magnesium hafnate in R3c; r²SCAN; atomic volume 11.2 A^3/atom
TiNH in F-43m; r²SCAN; theoretical minimum direct energy gap 0.795 eV
Cu2Te2S in C2/m, +3% biaxial strain in the (001) plane, other dimensions held; optB86b-vdW; density of states N(E) averaged over approximately E_F ± 0.2 eV 0.460 states/eV per atom
Cu2HgPbS4 in I-42m, at 3 GPa; WC; density of states N(E) averaged over approximately E_F ± 0.2 eV 0.226 states/eV per atom
InCu2Ga3O6 in C2/m; r²SCAN; mean nearest-neighbour (NN) distance of copper for a coordination number of 2 1.930 angstrom; mean nearest-neighbour (NN) distance of indium for a coordination number of 2 2.198 angstrom
InNZr2 in R-3m; r2SCAN+rVV10; density of states N(E) averaged over approximately E_F ± 0.2 eV 0.440 states/eV per atom; ⟨v_F⟩ 3.956 10⁵ m/s
AgAl3NiPt in P4mm, lattice parameters set to PtNiCuAl3 values; HSE06; density of states N(E) averaged over approximately E_F ± 0.2 eV 0.190 states/eV per atom
P4Ru6Sc in P-6m2; r²SCAN; intrinsic resistivity at 300 K 47.9 μΩ·cm
cadmium sulfide in P4_2/mnm, under uniaxial strain of -3.6% in the [110] direction; r²SCAN (remark: without LO-TO splitting); highest Γ-point phonon frequency 315 1/cm; vs observed: CdS (F-43m): highest zone-centre phonon 246 cm⁻¹ (film, 4.1 nm, 100 K, in situ resonant Raman)
WC-type HfS in P-6m2; M06-SX; theoretical E_g 0.00 eV
Hg8S6SeTe in Pm; PBEsol; G_Hill 14.63 GPa; VRH Young's modulus 40.35 GPa; highest zone-center phonon frequency of the computed cell 273.7 1/cm; mixing energy relative to Hg4S3Se and Hg4S3Te in the Pmn21 structure 1.545 meV per atom; Hill-averaged Poisson ratio 0.379; longitudinal sound velocity v_l (polycrystalline) 3.110 km/s
antifluorite AsRh2; r²SCAN; density of states N(E) averaged over approximately E_F ± 0.2 eV 0.342 states/eV per atom; ⟨v_F⟩ 8.210 10⁵ m/s; G_Hill 78.99 GPa; VRH Young's modulus 210.5 GPa; c11 381.5 GPa; c12 123.8 GPa
AlGa4InSb6 in P3m1, under uniaxial strain of -3% in the [11-20] direction; PBEsol; total energy per atom referenced to zero strain 6.097 meV per atom; σ (uniaxial, tension positive) -2.314 GPa
Pb5S2Se3 in I4/mmm; PET-OMAD-S (machine-learned potential); atomic volume 27.4 A^3/atom
double perovskite Ba2O6SbY; evGW@r2SCAN; theoretical minimum direct energy gap 6.791 eV
AgGeP in R3m; LDA; hole effective mass m_h* harmonically averaged over directions 0.264 m_e
Mo3NbSe2Te6 in P3m1; HSE06 (remark: doubtful: it includes the strain energy of another functional's geometry); formation enthalpy -0.48 eV atom⁻¹
BrCaI2K in P1; r2SCAN+rVV10; formation enthalpy -2.12 eV atom⁻¹
As3Cs4Mg2PZn2 in Fmm2; HSE06; atomic volume 30.0 A^3/atom
Cu2MgTi in P4/mmm; WC; density of states N(E) averaged over approximately E_F ± 0.2 eV 0.669 states/eV per atom; ⟨v_F⟩ 3.755 10⁵ m/s; spin polarisation near the Fermi level 20.42 %; largest on-site spin moment 0.269 μ_B
C2NbSiTa2 in I4mm; optB86b-vdW; density of states N(E) averaged over approximately E_F ± 0.2 eV 0.255 states/eV per atom
CuVZr in Imma, lattice parameters set to ZrVIr values; PBEsol; density of states N(E) averaged over approximately E_F ± 0.2 eV 1.574 states/eV per atom; spin polarisation near the Fermi level -3.87 %; largest on-site spin moment 0.318 μ_B; unscreened plasma energy averaged over polarisation directions 3.283 eV; mean ρ_0 × λ over crystal directions 10.18 10⁻¹⁶ Ω m²
Ti2S3Te in P3m1; r2SCAN+D3(BJ); density 4.214 g/cm3; mean distance to the closest neighbouring atom 2.472 angstrom; a-axis length 3.481 angstrom; c-axis length 12.00 angstrom; average of the 6 shortest interatomic distances from the Ti site 2.506 angstrom
Al2As4In3P in R3m; r²SCAN (remark: doubtful: two programs disagree under PBEsol); lattice thermal conductivity κ_L along c at room temperature 13.78 W m-1 K-1
Hf3InZn2 in P4/mmm, uniaxial strain ∥ [001]: +1%, transverse dimensions constant; optB88-vdW; density of states N(E) averaged over approximately E_F ± 0.2 eV 0.775 states/eV per atom
ScCu5 in F-43m; r2SCAN-L; density of states N(E) averaged over approximately E_F ± 0.2 eV 0.609 states/eV per atom
CuPdScY in F-43m; optB88-vdW; formation enthalpy -0.60 eV atom⁻¹
S2SeTeZr2 in P3m1; HSE06+D3(BJ); lowest optical phonon frequency at Γ (imaginary shown as negative) 34.67 1/cm
Al6As5Sb in C222; PBEsol; formation enthalpy -0.37 eV atom⁻¹
Y3Au2Ga in P4/mmm, +1.5% uniaxial strain along [100]; r²SCAN; density of states N(E) averaged over approximately E_F ± 0.2 eV 0.521 states/eV per atom; total energy per atom referenced to zero strain 1.349 meV per atom; σ (uniaxial, tension positive) 1.023 GPa
La2Se3Sr in P-3m1; LDA; atomic volume 27.4 A^3/atom
Ag5La in F-43m; MS2; density of states N(E) averaged over approximately E_F ± 0.2 eV 0.549 states/eV per atom